[MACE-MPA-0 (machine-learned potential)] LaPrLi2In10 in I4/mmm, No. 139: speed of sound (shear waves, polycrystal) = 1.874 km/s, Debye temperature from elastic wave velocities = 210.4 K
[DFT (LDA)] V3C2 in P4/mbm, No. 127: electronic density of states near the Fermi level (within about 0.4 eV) = 0.501 states/eV per atom
[SOGGA] TaVMoRu in P4mm: electronic density of states near the Fermi level (within about 0.4 eV) = 0.623 states/eV per atom
[DFT-PBEsol] InNbO4 in P2/c, Er substituting for Nb, 1 in 4: calculated largest energy gap near the Fermi level = 2.442 eV, calculated E_gap (HOMO-LUMO) = 0.079 eV
[DFT-r2SCAN] InGa2P2Sb in Cm, neutral In-on-Ga antisite (next to 2 P and 2 Sb), 36-atom cell, from the pure elements: ΔEf = 0.4 eV
[TM] MgYSn2 in I-42m, No. 121, neutral yttrium-on-magnesium antisite defect (Y_Mg), 32-atom cell: electronic density of states near the Fermi level (within about 0.4 eV) = 0.321 states/eV per atom
[PBEsol+DMFT] (11-20)-oriented LaNiO3 surface in R-3c, No. 167, 8.1 Å film (remark: doubtful: the cells may differ in a second way, such as a distortion that only some of them made, so their differences needn't come from the stated change): long-time d-shell moment in the paramagnet (maximum over sites) = 0.881 Bohr magnetons
[rVV10] (100)-oriented TiVN surface in P4/nmm, No. 129, 4.5 Å film: electronic density of states near the Fermi level (within about 0.2 eV) = 0.697 states/eV per atom
[DFT-PBEsol] NaHgPS4 in I-4, No. 82: formation energy from the elements = -0.5 eV/atom
[r²SCAN+D3(BJ)] (10-10)-oriented ZrPtSi surface in P-62m, No. 189, 9.5 Å film: WF = 4.5 eV
[rev-vdW-DF2] In2Sn3S7 in P21/m, No. 11, neutral tin vacancy (V_Sn) (site 1 of 3), 48-atom cell, from the pure elements (remark: doubtful: it includes the strain energy of another functional's geometry): ΔEf = 1.9 eV
[LAK] B1 magnesium selenide: direction-averaged hole mass mh (harmonic mean) = 0.442 mₑ
[r²SCAN+D3(BJ)] strontium orthostannate in P42/ncm, No. 138, phosphorus replacing tin (P_Sn), 1 in 4: calculated largest energy gap near the Fermi level = 2.387 eV, calculated E_gap (HOMO-LUMO) = 0.000 eV [lab value: undoped Sr2SnO4 (Cmce): optical gap = 4.6 eV (roughly, at an unstated temperature, by optical absorption)]
[TASK] Ru2RhCo3Al6 in P1, Ga substituting for Co (site 1 of 3), 1 in 9 (remark: doubtful: the cells may be in different spin or electronic states, so their differences needn't come from the stated change): electronic density of states near the Fermi level (within about 0.4 eV) = 0.259 states/eV per atom
[rSCAN] BaMg2N2O8 in P-3, No. 147: V/N = 13 Å3/atom
[DFT-PBEsol] NiAs-type magnesium telluride in P63/mmc, No. 194, yttrium replacing magnesium (Y_Mg), 1 in 18 (remark: doubtful): substitution energy = -0.8 eV
[r²SCAN+rVV10] Sc2CoAs in Amm2, No. 38 (remark: doubtful: it includes the strain energy of another functional's geometry): formation energy from the elements = -0.8 eV/atom
[DFT-r2SCAN] Rh4Cu5 in I4/mmm: lattice parameter a = 7.861 Å, lattice parameter c = 3.677 Å
[BEEF-vdW] Ta2WPt in Ama2, No. 40: V/N = 17 Å3/atom
[DFT-PBEsol] MgCd3Zn2S6, slab model of the (10-10) surface, about 12 Å thick ({11-20} on the underlying hexagonal axes), with Se for the outermost S: mean nearest-neighbour distance = 2.371 Å, thickness excluding van der Waals radii = 10.87 Å, nearest-neighbour distance from a substitution site to the rest of the slab = 2.366 Å
[rMS-RPBEl] Hf2TaSi2 in P4/mbm, (100) surface, 10.2 Å film: WF = 3.8 eV
[SCAN] Tl2VCl3F3 in Fmm2: max. atomic spin moment ms = 0.955 Bohr magnetons
[DFT-r2SCAN] MgZrSb, slab model of the (100) surface, about 11 Å thick (on the ordered crystal's own axes), with Zn for the outermost Mg: WF = 3.9 eV
[DFT-PBEsol] (100)-oriented Cu3In surface in I4/mmm, No. 139, 5.7 Å film: WF = 4.4 eV
[DFT-HSE06] BaLaAu4 in P6/mmm, (11-20) surface, 9.5 Å film: calculated band gap Eg = 0.0 eV
[PET-OMat-S (machine-learned potential)] alpha-Ti in P63/mmc, Zn substituting for Ti, 1 in 36: substitution energy = -0.2 eV
[optB88-vdW] (101)-oriented NbRu3Ge2 surface in P4/mmm, No. 123, 5.7 Å film: calculated band gap Eg = 0.0 eV
[EAM (force field)] Ti4NiCu in P4/mmm (remark: doubtful: it relaxed to a cell whose proportions differ from the given one's by over 8%): bulk elastic modulus = 114 GPa
[PET-OMat-S (machine-learned potential)] PdNi3 in C2/m, No. 12: GH = 75.98 GPa, E_Hill = 201.0 GPa, Poisson's ratio (Voigt–Reuss–Hill average) = 0.323, longitudinal sound velocity vl (polycrystalline) = 5.459 km/s, speed of sound (shear waves, polycrystal) = 2.792 km/s, Debye temperature from elastic wave velocities = 406.4 K
[DFT (LDA)] Ge3Si3C4 in Imm2, No. 44, indium replacing germanium (In_Ge) (site 1 of 3), 1 in 15 (remark: doubtful: it includes the strain energy of another functional's geometry): substitution energy = 0.6 eV
[r²SCAN+rVV10] BiGaO3 in Pmc21, No. 26: calculated minimum direct energy gap = 3.216 eV
[optB88-vdW] Ta3MoS6Se2 in Imm2, No. 44, niobium replacing tantalum (Nb_Ta) (next to 4 S and 2 Se), 1 in 6: electronic density of states near the Fermi level (within about 0.4 eV) = 0.556 states/eV per atom